Calculated properties

| formula | symmetry | theory | remark | volume [Å³/atom] | lab value |
|---|---|---|---|---|---|
| monoclinic Ga2Al2In3P2As5 | Cm | N12 | - | 23.8 | - |
| Mg3La | P63/mmc | r²SCAN | - | 27.5 | Mg3La (Fm-3m): volume 26.29 Å³/atom (diffraction) |
| Sr4ZnCdGe4O2S12 | P-4 | HSE | - | 23.8 | - |
| monoclinic Sn2GeTe4 | C2/m | r²SCAN | - | 31.5 | - |
| rhombohedral Ni2PtGe4 | R-3m | GGA-PBEsol | - | 15.1 | - |
| tetragonal HgZn3V12N2 | I4mm | r²SCAN | - | 12.7 | - |
| orthorhombic Sn2In4Ag2AuCu3 | Fmm2 | GGA-PBEsol | - | 20.4 | - |
| monoclinic gallium(II) sulfide | Cm | HSE06+D3(BJ) | - | 20.8 | GaS (P63/mmc): volume 21.57 Å³/atom (diffraction) |
| orthorhombic Mo2BaF8 | Immm | r²SCAN | not the ground state | 14.6 | - |
| SbSeBr | P3m1 | rVV10 | - | 30.5 | - |
| orthorhombic RbO2Cl | Cmcm | HSE | - | 21.0 | - |
| H4NI | P4/nmm | rev-vdW-DF2 | - | 13.4 | - |
| tetragonal ScMgNO | P4/mmm | r²SCAN | - | 10.6 | - |
| orthorhombic ZrCuAu2Te4 | Fmm2 | HSE | - | 30.5 | - |
| Ga4PBi3 | P-43m | PET-OMat-S (machine-learned potential) | - | 30.1 | - |
| orthorhombic Zn2Er | Imma | GGA-PBEsol | - | 19.2 | - |
| tetragonal CoCrVTa | I4/mmm | PET-OMat-S (machine-learned potential) | - | 13.4 | - |
| hexagonal NiIr2Ti3Si3 | P-62m | r²SCAN | - | 13.8 | - |
| monoclinic ordered Pd2In0.5Ga2.5 | Cm | SevenNet-l3i5 (machine-learned potential) | - | 17.6 | - |
| rhombohedral Ti4C3Bi | R-3m | MACE-MPA-0 (machine-learned potential) | - | 13.1 | - |
| trigonal AlZnNi4Hf2 | P-3m1 | GGA-PBEsol | - | 13.9 | - |
| orthorhombic BiLaO2Te | Fmm2 | MACE-MPA-0 (machine-learned potential) | - | 21.6 | - |
| YLuSc2Ta4O16 | C2 | MACE-MPA-0 (machine-learned potential) | - | 11.8 | - |
| tetragonal Tl2MgSiSe4 | I-42m | GGA-PBEsol | - | 25.6 | - |